Computed values

At the MACE-MPA-0 (machine-learned potential) level, HfTi3Nb2N6 (space group P3m1) shows an average volume per atom of 10.4 Å³/atom.
According to DFT (PBEsol), CsGeI2Br (space group P4/mmm) has an average volume per atom of 37.9 Å³/atom.
According to PET-OMat-S (machine-learned potential), GeSi2O6 (space group C2) has an average volume per atom of 13.6 Å³/atom.
As measured, InP (F-43m) has a volume of 25.41 Å³/atom (diffraction). According to PBE+D3, zinc-blende InP has an average volume per atom of 25.9 Å³/atom.
At the DFT (r2SCAN) level, Ti3VSi2Ge2 (space group Pmmm) (at 8 GPa) shows an average volume per atom of 14.0 Å³/atom.
According to GFN1-xTB (tight binding), Si11GeN16 (space group P1) (-2% uniaxial strain along [001]) has an average volume per atom of 11.4 Å³/atom.
According to DFT (PBEsol), Ag3Cd (space group P6_3/mmc) (+1% uniaxial strain along [11-20]) has an average volume per atom of 17.4 Å³/atom.
According to CHGNet 0.3.0+D3(BJ) (machine-learned potential), FeSi-type RuSi (+0.75% uniaxial strain along [001]) has an average volume per atom of 12.5 Å³/atom.